First-principles data

## hafnium vanadium niobium silicide (HfVNb<sub>2</sub>Si<sub>8</sub>) [Imm2]
MACE-MPA-0 (machine-learned potential) results
formation enthalpy: -0.4 eV atom⁻¹

## scandium indium nitride (ScInN<sub>2</sub>) [R-3m]
DFT-PBE results
formation enthalpy: -0.8 eV atom⁻¹

## Cd<sub>3</sub>Zn<sub>2</sub>S<sub>3</sub>Se<sub>2</sub> [Cm]
DFT-PBE results
remark: doubtful: it includes the strain energy of another functional's geometry
formation enthalpy: -0.7 eV atom⁻¹

## ScInO3 [R3c]
optB88-vdW results
remark: doubtful: it includes the strain energy of another functional's geometry
formation enthalpy: -2.8 eV atom⁻¹

## VPt<sub>3</sub>BSi<sub>3</sub> [P6<sub>3</sub>/m]
DFT-PBE results
formation enthalpy: -0.1 eV atom⁻¹

## cubic SrRuO3 [Pm-3m]
DFT (LDA) results
remark: not the ground state; doubtful: it includes the strain energy of another functional's geometry
formation enthalpy: -2.1 eV atom⁻¹

## Sn<sub>2</sub>GeSe<sub>3</sub> [P-3m1]
MACE-MPA-0 (machine-learned potential) results
formation enthalpy: -0.4 eV atom⁻¹

## GaAlAsSb [Pmm2]
PET-OMAD-S (machine-learned potential) results
formation enthalpy: -0.2 eV atom⁻¹

## CsRbPdIBr5 [Imm2]
DFT (LDA) results
remark: doubtful: it includes the strain energy of another functional's geometry
formation enthalpy: -1.3 eV atom⁻¹

## Sc5B2N7 [R3m]
DFT (LDA) results
remark: doubtful: it includes the strain energy of another functional's geometry
formation enthalpy: -1.4 eV atom⁻¹

## Mn2FePt [P4/mmm]
DFT-PBE results
formation enthalpy: -0.1 eV atom⁻¹

## strontium tungstate (SrWO<sub>4</sub>) [I4<sub>1</sub>/amd]
DFT (LDA) results
remark: doubtful: it includes the strain energy of another functional's geometry
formation enthalpy: -2.9 eV atom⁻¹
experiment: SrWO4 (I41/a): formation enthalpy = -1639 kJ/mol (298 K, Barin's thermochemical tables)

## osmium germanide (OsGe) [P2<sub>1</sub>3]
PET-MAD-S 1.6 (machine-learned potential) results
formation enthalpy: 0.1 eV atom⁻¹

## Ga<sub>2</sub>B<sub>3</sub>N<sub>4</sub>P [R3m]
PBE+D3 results
remark: doubtful: it includes the strain energy of another functional's geometry
formation enthalpy: -0.5 eV atom⁻¹

## lead silicide (PbSi<sub>5</sub>) [P3m1]
DFT-r2SCAN results
formation enthalpy: 0.2 eV atom⁻¹

## Zn<sub>4</sub>SeTe<sub>3</sub> [I-42m]
PET-MAD-S 1.6 (machine-learned potential) results
formation enthalpy: -0.7 eV atom⁻¹